DFT results

When CoCeSb$_{2}$ (P4/nmm, No. 129) (two-up, two-down spin sequence) is calculated with PBEsol, the maximum site-projected spin moment is 0.793 μ_B, the energy relative to the state initialized with parallel spins is 61.67 meV per Co atom and the density of states within about 0.4 eV of the Fermi energy is 1.847 states/eV per atom.
We ran r2SCAN on Au$_{3}$Ir$_{3}$Mo$_{2}$ (Pmmn, No. 59) and found that its average volume per atom is 16 A^3/atom.
When Pb$_{2}$SrTe$_{3}$ (P-3m1, No. 164) (in the SrSn$_{2}$Te$_{3}$ lattice) is calculated with PET-OMat-S (machine-learned potential), the incompressibility is 42 GPa.
We ran PET-MAD-S 1.6 (machine-learned potential) on AlAuS$_{2}$ (P4$_{2}$/m, No. 84) (remark: without LO-TO splitting) and found that its ω$_{max}$(Γ) is 509 1/cm.
When C$_{12}$H$_{10}$P$_{2}$Te$_{2}$ (P1, No. 1) is calculated with rVV10, the length of lattice vector a is 4.490 angstrom, the lattice constant b is 9.210 angstrom, the unit cell dimension c is 9.592 angstrom, the density is 2.288 g/cc, the average nearest-neighbor distance is 1.308 angstrom and the shortest center-to-vertex distance in the Te coordination polyhedron is 2.140 angstrom.
We ran HSE06 on Ba3N (Cmme) and found that its calculated VBM–CBM gap is 0.0 eV. Measurements on Ba3N (P63/mcm) find a band gap of 0 eV (metallic, no gap).
We ran r2SCAN+rVV10 on Lu3PdNi2 (P4/mmm) (+2% biaxial strain in the (100) plane, other dimensions held) and found that its density of states within about 0.2 eV of the Fermi energy is 0.596 states/eV per atom, its ΔE vs. the undeformed cell is 10.97 meV per atom and its mean in-plane normal stress in the tension-positive convention is 4.692 GPa.
When C$_{16}$H$_{11}$IO (P1, No. 1) is calculated with TM, the harmonic average of the effective mass of holes over crystal directions is 2.479 m₀.
When GaZn$_{3}$Ni$_{4}$Ba$_{2}$ (P-4m2, No. 115) is calculated with SevenNet-0 (machine-learned potential), the formation energy from the elements is -0.2 eV atom⁻¹.
When Ba2OTe (P4/nmm) is calculated with HSE06, the length of lattice vector a is 5.059 angstrom, the unit cell dimension c is 10.04 angstrom, the density is 5.404 g/cc and the longest Ba–X distance (X = first-shell neighbor) is 2.681 angstrom. In the lab, Ba2OTe (P4/nmm) shows a = 5.034, c = 9.944 Å (200 K, diffraction).
When B20 MnSi (P2$_{1}$3, No. 198) is calculated with r2SCAN, the average volume per atom is 12 A^3/atom. Experimentally, it has a volume of 11.82 Å³/atom (diffraction).
When ordered Ti$_{2}$Sn$_{0.5}$Si$_{0.5}$N (P-6m2, No. 187) is calculated with WC (remark: doubtful: it includes the strain energy of another functional's geometry), the formation energy from the elements is -1.3 eV atom⁻¹.
We ran rev-vdW-DF2 on Sr$_{2}$SbI (R-3m, No. 166) and found that its electron effective mass m* is 0.40 m₀.
When ordered In$_{0.8}$Al$_{0.2}$P$_{0.6}$Sb$_{0.4}$ (Imm2, No. 44) (in the Ga$_{4}$AlP$_{3}$Sb$_{2}$ lattice) is calculated with HSE06, the calculated VBM–CBM gap is 1.0 eV.
When CsClF$_{2}$ (P6$_{3}$/mmc, No. 194) is calculated with HSE06, the calculated min. direct gap is 5.618 eV, the C$_{11}$ is 17.93 GPa, the C$_{12}$ is 10.28 GPa, the C$_{13}$ is 9.87 GPa, the C$_{33}$ is 15.26 GPa and the C$_{44}$ is -0.87 GPa.
When MgHg4Zn2Te7 (Imm2) is calculated with SevenNet-l3i5+D3(BJ) (machine-learned potential), the formation energy from the elements is -0.3 eV atom⁻¹.
We ran PBEsol on Lu$_{4}$NO$_{3}$ (Pm-3m, No. 221) and found that its calculated VBM–CBM gap is 0.0 eV.
When Ta$_{2}$Sn$_{3}$Zr$_{3}$N$_{2}$ (Fmmm, No. 69) is calculated with HSE06, the average volume per atom is 18 A^3/atom.
We ran PBEsol on YAg$_{2}$NaCl$_{6}$ (R3, No. 146) and found that its incompressibility is 34 GPa.
We ran OFR2 on Al$_{6}$W$_{2}$Nb (C222, No. 21) and found that its power reflection coefficient at 589 nm is 49.37 %, its real refractive index (589 nm) is 2.319, its absorption index k at 589 nm is 2.703, its real refractive index (193 nm) is 1.871 and its absorption index k at 193 nm is 3.219.
When ordered Hf$_{0.5}$Ti$_{0.5}$TaO$_{4}$ (P2/m, No. 10) (under 5 GPa pressure) is calculated with r2SCAN, the calculated VBM–CBM gap is 0.0 eV.
We ran LDA on MnGa2Se4 (I-4) (+1% uniaxial strain along [001], other dimensions held) and found that its maximum site-projected spin moment is 4.246 μ_B. Experiment gives unstrained MnGa2Se4 (I-4) an ordered moment of 4.8 μB (for Mn, neutron powder diffraction at 4.2 and 3 K).
When Ni$_{2}$VTe$_{6}$ (C2/m, No. 12) is calculated with r2SCAN+D3(BJ), the net spin moment is 0.2 Bohr magnetons per atom.
When Zr$_{2}$Mn$_{2}$CSi$_{2}$ (I4/mmm, No. 139) is calculated with HSE06 (remark: doubtful: the run may have ended in a false, metastable or unconverged electronic or spin state), the density of states within about 0.2 eV of the Fermi energy is 0.372 states/eV per atom, the spin polarization near the Fermi level is 8.25 % and the maximum site-projected spin moment is 1.594 μ_B.